DFT results

When intermetallic PdTi (Pm3̄m) (P = 16 GPa) is calculated with BEEF-vdW, the volume is 14.8 Å³ per atom. Experimentally, PdTi (Pm-3m) at ambient pressure has a volume of 16.08 Å³/atom (diffraction).
When MnAl2TiO6 (R3) (+0.5% biaxial strain in the (0001) plane) is calculated with r2SCAN meta-GGA (remark: not the ground state), the volume is 9.5 Å³ per atom.
We ran r2SCAN+rVV10 on In₂O₃ (indium oxide) (Cmc2₁) and found that its volume is 18.6 Å³ per atom. As measured, In2O3 (R-3c) has a volume of 12.61 Å³/atom (diffraction).
When AlB2-type CrB₂ ((0001)-plane biaxial strain: +2%) is calculated with MACE-MPA-0 (machine-learned potential), the volume is 7.8 Å³ per atom. In experiments on unstrained CrB2 (P6/mmm), the volume is 7.82 Å³/atom (diffraction).
When ZrTi₂VC₄ (zirconium titanium vanadium carbide) (C2/m) ((001)-plane biaxial strain: -3.6%) is calculated with PET-MAD-S 1.6 (machine-learned potential), the volume is 10.1 Å³ per atom.
We ran HSE06 hybrid DFT on intermetallic Hf₂CoCu₃Al₂ (P3m1) and found that its volume is 14.9 Å³ per atom.
When CuO (Fm-3m) is calculated with r2SCAN meta-GGA, the volume is 9.2 Å³ per atom. Experimentally, CuO (C2/c) has a volume of 10.13 Å³/atom (diffraction).
We ran DFT (PBEsol) on Pb3Sn2S2Te3 (R3m) and found that its volume is 29.2 Å³ per atom.